Simulation summary

Crystal  Space group  Theory  Volume [Å³/atom]  measured
orthorhombic PtZnCo₇  Imm2  PET-OMat-S (machine-learned potential)  11.8  -
Ca3PdZn8  C2/m  MACE-MPA-0 (machine-learned potential)  18.8  -
tetragonal LaNiBN  P4/nmm  MACE-MPA-0 (machine-learned potential)  13.2  volume = 13.29 Å³/atom (diffraction)
orthorhombic Ag₂GeTe₃  Cmc2₁  PET-OMat-S (machine-learned potential)  32.3  -
tetragonal Co₈Al  I4/mmm  GGA-PBEsol  10.6  -
Cr3Si-type Nb₃Pt  -  SevenNet-0 (machine-learned potential)  17.6  volume = 17.13 Å³/atom (diffraction)
tetragonal ordered Mg₀.₄Cd₀.₆Se₀.₄Te₀.₆  I4̄m2  r2SCAN meta-GGA  32.0  -
rhombohedral La₂SbSe  R3̄m  GGA-PBEsol  30.4  -
orthorhombic ZrNb₂MoS₈  Pmm2  rVV10  20.4  -
Sc2ZnN  Cmcm  GGA-PBEsol  14.7  -
orthorhombic ordered AgCl₀.₅Br₀.₅  Fmm2  r2SCAN meta-GGA  31.4  -
Cu2ZnGeTe2Se2  Fmm2  PET-MAD-S 1.6 (machine-learned potential)  24.5  -
tetragonal Ti₃FeRh₂  P4/mmm  r²SCAN+rVV10  13.9  -
orthorhombic Cs₂TaBrCl₃I₂  Fmm2  r²SCAN+SOC  36.9  -
monoclinic Na₃LuAs₂  C2/m  GGA-PBEsol  21.5  -
monoclinic Nb₄W₃  C2/m  PET-MAD-S 1.6 (machine-learned potential)  17.2  -
monoclinic Rb₂AuCuTe₂  C2/m  r2SCAN meta-GGA  39.3  -
rhombohedral silver indium diselenide (AgInSe₂)  R3̄m  PET-OMat-S (machine-learned potential)  23.0  AgInSe2 (I-42d): volume = 27.00 Å³/atom (diffraction)
orthorhombic LaTaN₂O  Pbcm  SevenNet-l3i5 (machine-learned potential)  13.4  -
orthorhombic magnesium germanium nitride  Pna2₁  PET-OMAD-S (machine-learned potential)  11.8  -
hexagonal Ta₆FeGa₂  P6̄2m  GGA-PBEsol  16.3  -
NiCu3  Pmmn  MACE-MPA-0 (machine-learned potential)  11.7  -
orthorhombic ordered In₀.₄Al₀.₆Sb  Imm2  PET-MAD-S 1.6 (machine-learned potential)  31.6  -
monoclinic ZrTi₃Nb₃  P2₁/m  MACE-MPA-0 (machine-learned potential)  18.5  -